Computed values

Within DFT-PBEsol, H2ILiO (Cmcm) (remark: doubtful) is found to have a harmonic mean of the directional hole effective masses of 0.770 m0.
ordered Sc0.5In0.5N (P4/mmm) (-1.5% [001] uniaxial strain) was studied in GW (G0W0 from LDA), where its calculated minimum direct band gap equals 1.816 eV.
Within mBJ, As2O7Zn2 (C2/m) is found to have a calculated band gap Eg of 3.73 eV.
Within DFT-PBEsol, Ti3MoAl8 (Imm2) (-2% uniaxial strain along [100]) is found to have a N(E) within ~0.4 eV of EF of 0.554 states/eV per atom, an energy relative to the unstrained structure of 2.176 meV per atom and a uniaxial stress σ (positive in tension) of -2.346 GPa.
Within DFT (LDA), MoTi2Al intermetallic (Fm-3m) is found to have an E_f of -0.33 eV/atom.
An atomically thin sheet of SbScSeTe2 (uniaxial strain of +0.5% parallel to the shortest primitive vector) was studied in DFT-PBE, where its energy relative to the unstrained structure equals 0.122 meV per atom and its in-plane uniaxial stress (+ tensile, − compressive) equals 0.298 N/m.
Within DFT-PBE, Ba2LaTaO6 (barium lanthanum tantalum oxide) (C2/m) is found to have a calculated minimum direct band gap of 3.828 eV.
In the lab, FePd3 (Pm-3m) shows a saturation moment per atom of 1 μB (Cu3Au type, approximate value). Within DFT-PBE, L12 FePd3 is found to have a magnetic moment of 1.08 μB per atom.
Within DFT (LDA), Y2CuO4 (yttrium copper oxide) (I4/mmm) (remark: doubtful) is found to have a N(E) within ~0.2 eV of EF of 0.099 states/eV per atom.
Experiment gives unstrained NiSi (Pnma) a band gap of 0 eV (a metal, no gap). MnP-type NiSi (Pnma) (+2% [001] uniaxial strain) was studied in DFT (LDA), where its calculated band gap Eg equals 0.00 eV.
Within SCAN, La3NbO14TaY3 (P1) ((001) biaxial strain, ε = -0.8%) (remark: doubtful) is found to have a conduction-band effective mass of 1.78 m0.
PtNiCu2 intermetallic (R3m) was studied in DFT-PBEsol, where its a-axis lattice constant equals 2.622 Å, its lattice parameter c equals 24.77 Å, its mass per unit volume equals 12.86 g/cm^3, its mean nearest-neighbour (NN) spacing equals 2.513 Å, its minimum first-shell distance around Cu equals 2.465 Å and its longest Cu bond length in the first coordination shell equals 2.655 Å.
Within DFT-PBE, OsO3 (Pm-3m) (remark: doubtful) is found to have a N(E) within ~0.2 eV of EF of 0.395 states/eV per atom.
Pb2ZrNbO6 (lead zirconium niobium oxide) (P4mm) was studied in DFT-PBE, where its mass per unit volume equals 7.966 g/cm^3, its mean nearest-neighbour (NN) spacing equals 2.091 Å, its a-axis lattice constant equals 5.823 Å, its lattice parameter c equals 4.270 Å and its shortest interatomic distance involving Pb equals 2.558 Å.
reidite (O4SiZr) (under 3 GPa) was studied in PET-OMat-S (machine-learned potential), where its enthalpy relative to the P-4m2 phase equals -512.1 meV per atom.
Experiment gives CsI (Pm-3m) an optical gap of 5.88 eV (9 K, three-photon spectroscopy). Within GW (G0W0 from PBE), NaCl-type CsI is found to have a calculated minimum direct band gap of 6.017 eV.